DFT results

Task: estimate the PBEsol result for Heusler FeCo2Ge (uniaxial strain ε = +1.6% along [111]) (remark: without LO-TO splitting).
Answer: highest zone-center phonon 255 cm-1

Q: What does PBEsol give for MgZnO2 [P-3m1] (at 10 GPa) (remark: without LO-TO splitting)?
A: The highest zone-center phonon is 685 cm-1.

Q: What does HSE06 give for T′-La2CuO4 [I4/mmm] (-0.75% biaxial strain in the (100) plane) (remark: without LO-TO splitting)?
A: The highest zone-center phonon is 508 cm-1.
In experiments on unstrained La2CuO4 (Cmce), the highest zone-centre phonon is 684 cm⁻¹ (10 K, infrared reflectance with Kramers-Kronig analysis).

Task: estimate the MACE-MPA-0 (machine-learned potential) result for Co2Sn2Si [P-3m1] (remark: without LO-TO splitting).
Answer: highest zone-center phonon 313 cm-1

Q: What does PBEsol give for monoclinic Ag4SnSb [C2/m] (remark: without LO-TO splitting)?
A: The highest zone-center phonon is 176 cm-1.

Task: estimate the PBEsol result for tetragonal Y2FeZnC [P4/mmm] (uniaxial strain ε = +1.2% along [110]) (remark: without LO-TO splitting).
Answer: highest zone-center phonon 756 cm-1

Q: What does HSE03 give for NiAs-type SnCu (-2.4% (10-10) biaxial strain) (remark: without LO-TO splitting)?
A: The highest zone-center phonon is 251 cm-1.

Task: estimate the r2SCAN result for orthorhombic gallium tantalate (GaTaO4) [Cmmm] (remark: without LO-TO splitting).
Answer: highest zone-center phonon 841 cm-1

Q: What does r2SCAN give for KMgRhCl6 [P312] (on the lattice of RbMgRhCl6) (remark: without LO-TO splitting)?
A: The highest zone-center phonon is 330 cm-1.

Task: estimate the PET-OMat-S (machine-learned potential) result for TiPdAuIn [F-43m] (remark: without LO-TO splitting).
Answer: highest zone-center phonon 162 cm-1

Q: What does rVV10 give for tetragonal AgIn2SbTe2 [I-4m2] (remark: without LO-TO splitting)?
A: The highest zone-center phonon is 166 cm-1.

Task: estimate the HSE06 result for Li2InAlSe4 [I-4] (remark: without LO-TO splitting).
Answer: highest zone-center phonon 362 cm-1

Task: estimate the SevenNet-l3i5 (machine-learned potential) result for hexagonal NaLiSe2 [P-6m2] (remark: without LO-TO splitting).
Answer: highest zone-center phonon 256 cm-1

Q: What does PBEsol give for cubic sodium hexafluorotantalate (NaTaF6) [Fm-3m] (remark: without LO-TO splitting)?
A: The highest zone-center phonon is 696 cm-1.

Task: estimate the HSE06 result for tetragonal Zr8In [I4/mmm] (remark: without LO-TO splitting).
Answer: highest zone-center phonon 191 cm-1

Q: What does HSE06 give for cubic Pb3InO [Pm-3m] (remark: without LO-TO splitting)?
A: The highest zone-center phonon is 73 cm-1.

Task: estimate the PBEsol result for K2TlTaSe4 [I-42m] (remark: without LO-TO splitting).
Answer: highest zone-center phonon 270 cm-1

Task: estimate the PBEsol result for monoclinic Lu4S4TeSe [C2/m] (constrained to the Y4S4TeSe lattice) (remark: without LO-TO splitting).
Answer: highest zone-center phonon 301 cm-1

Q: What does PET-OMat-S (machine-learned potential) give for cubic Ni6Cu2C [Fm-3m] (remark: without LO-TO splitting)?
A: The highest zone-center phonon is 656 cm-1.

Q: What does r2SCAN give for calcite-type magnesium carbonate (uniaxial strain ε = -4.5% along [1-100]) (remark: without LO-TO splitting)?
A: The highest zone-center phonon is 1483 cm-1.
In experiments on unstrained MgCO3 (R-3c), the highest zone-centre phonon is 1446 cm⁻¹ (single crystal, Raman).

Task: estimate the PBEsol result for CsRb2KH4 [P4/mmm] (-4.5% biaxial strain in the (001) plane) (remark: without LO-TO splitting).
Answer: highest zone-center phonon 755 cm-1

Q: What does PET-MAD-S 1.6+D3(BJ) (machine-learned potential) give for rhombohedral CsAsTe2 [R3m] (remark: without LO-TO splitting)?
A: The highest zone-center phonon is 181 cm-1.

Q: What does PBEsol give for cubic RhGe2 [Fm-3m] (remark: without LO-TO splitting)?
A: The highest zone-center phonon is 187 cm-1.

Q: What does LDA give for cubic Mg7Ga [Fm-3m] (remark: without LO-TO splitting)?
A: The highest zone-center phonon is 291 cm-1.